DFT results

compound & symmetry & system & theory & remark & result & observed \\
\hline
Pd$_4$Cu$_3$Sn$_2$ & C2/m & - & DFT (PBEsol) & - & formation energy per atom -0.35 eV/atom & - \\
BiInCs₂I₆ & Fm3̄m & (111) in-plane biaxial strain of +3%, no out-of-plane cell relaxation & r2SCAN meta-GGA & - & total energy per atom referenced to zero strain 7.069 meV atom⁻¹; mean in-plane stress σ$_∥$ (positive = tensile) 0.709 GPa & - \\
Sc4PdAg2Ga & R-3m & - & LAK & - & DOS within ~0.2 eV of E$_F$ 0.698 states/eV per atom & - \\
ZrSnSSe3 & - & sheet, +1% uniaxial strain in its plane, at right angles to a shortest lattice vector & r2SCAN meta-GGA & - & total energy per atom referenced to zero strain 0.014 meV atom⁻¹; σ$_{2D}$ (uniaxial, tensile positive) 0.099 N/m & - \\
W$_{18}$O$_{49}$ (tungsten violet oxide) & P2/m & (001) plane strained biaxially by -0.75% & PET-MAD-S 1.6 (machine-learned potential) & - & total energy per atom referenced to zero strain 2.019 meV atom⁻¹; mean in-plane stress σ$_∥$ (positive = tensile) -3.333 GPa & - \\
VNi$_5$ & Cmmm & - & DFT (PBEsol) & - & DOS within ~0.2 eV of E$_F$ 1.081 states/eV per atom & - \\
La$_3$Ni$_2$N$_6$ & I4/mmm & - & r2SCAN meta-GGA & - & DOS within ~0.4 eV of E$_F$ 0.539 states/eV per atom & - \\
Mo$_2$WVSe$_5$Te$_3$ & Pm & under an applied pressure of 6 GPa & rev-vdW-DF2 & - & average volume per atom 20.1 Å^3/atom & - \\
SrAu$_2$Zn$_2$ & P4/nmm & in the SrAu$_2$Al$_2$ lattice & r2SCAN+SOC & - & DOS within ~0.2 eV of E$_F$ 0.416 states/eV per atom & - \\
MgYPd & P63/mmc & - & MS1 & - & average volume per atom 21.7 Å^3/atom & - \\
AlMn & P4/mmm & (001) plane strained biaxially by +1.2% & DFT (PBEsol) & not the ground state & DOS within ~0.4 eV of E$_F$ 1.484 states/eV per atom; highest spin moment of any atom 1.660 μ_B; total energy per atom referenced to zero strain 2.135 meV atom⁻¹; mean in-plane stress σ$_∥$ (positive = tensile) 2.124 GPa & unstrained AlMn (τ, P4/mmm): ordered moment = 1.94 μB (for Mn) \\
CrAu$_8$ & I4/mmm & - & DFT (PBEsol) & - & a-axis lattice constant 8.619 angstrom; c-axis length 4.057 angstrom; ρ$_{calc}$ 17.93 g cm⁻³; average nearest-neighbor distance 2.834 angstrom & - \\
CoPd & P3m1 & - & DFT (PBEsol) & - & average volume per atom 12.7 Å^3/atom & - \\
BeCdHgS3 & Cm & - & DFT (PBEsol) & - & formation energy per atom -0.58 eV/atom & - \\
CaCu$_3$SiGe$_3$O$_{12}$ & R$\bar{3}$ & - & LDA+U & - & net magnetization 0.15 μ_B/atom & - \\
In$_2$Cu$_2$BiSb & P$\bar{4}$m2 & under an applied pressure of 1 GPa & MS-B86bl & doubtful: the k-mesh, or the interpolation on it, may be too coarse & DOS within ~0.2 eV of E$_F$ 0.498 states/eV per atom & - \\
FeB (iron monoboride) & Pnma & udud magnetic order & HSE06 hybrid DFT & - & DOS within ~0.4 eV of E$_F$ 0.149 states/eV per atom; highest spin moment of any atom 2.237 μ_B & FeB (Pnma): ordered moment = 1.1 μB (for Fe, 4 K, magnetisation) \\
PbBiAsS$_5$ & P$\bar{1}$ & - & HSE06 hybrid DFT & doubtful & conduction-band effective mass 1.02 m_e & - \\
SnSe2 & P-3m1 & on the lattice of SnS2 & r2SCAN+D3(BJ) & - & average nearest-neighbor distance 2.655 angstrom; average Se-site bond length (3 nearest neighbors) 2.655 angstrom & - \\
La$_6$Pt$_2$Au & P$\bar{3}$1m & - & DFT (PBEsol) & - & ρ$_{calc}$ 7.830 g cm⁻³; average nearest-neighbor distance 2.912 angstrom; a-axis lattice constant 7.092 angstrom; c-axis length 6.917 angstrom; average La-site bond length (3 nearest neighbors) 2.942 angstrom & - \\
CoAu$_3$ & I4/mmm & - & r2SCAN meta-GGA & not the ground state & DOS within ~0.2 eV of E$_F$ 0.347 states/eV per atom; avg. Fermi velocity v$_F$ 6.232 10⁵ m/s; spin polarization ratio near the Fermi energy -23.55 %; highest spin moment of any atom 2.231 μ_B; orbital part of the moment on the most strongly magnetic element 0.096 μ_B & - \\
Re$_3$Ir & Pm$\bar{3}$m & (001) plane strained biaxially by -2% & SCAN & - & DOS within ~0.2 eV of E$_F$ 0.635 states/eV per atom; avg. Fermi velocity v$_F$ 6.286 10⁵ m/s; total energy per atom referenced to zero strain 23.50 meV atom⁻¹; mean in-plane stress σ$_∥$ (positive = tensile) -13.93 GPa & - \\
Fe$_2$Pt$_7$ & P$\bar{6}$2m & - & EAM (force field) & - & polycrystalline shear modulus in the Voigt-Reuss-Hill approximation 38.21 GPa; Young's modulus E in the Hill approximation 108.4 GPa; stiffness matrix element C11 276.0 GPa; stiffness matrix element C12 188.0 GPa; stiffness matrix element C13 177.4 GPa; stiffness matrix element C33 369.2 GPa & - \\
hexagonal Co₃CeB₂ & P6/mmm & biaxial ε∥ = +2%, (0001) plane & GAM & - & average volume per atom 11.0 Å^3/atom & unstrained Co3CeB2 (P6/mmm): volume = 11.23 Å³/atom (diffraction) \\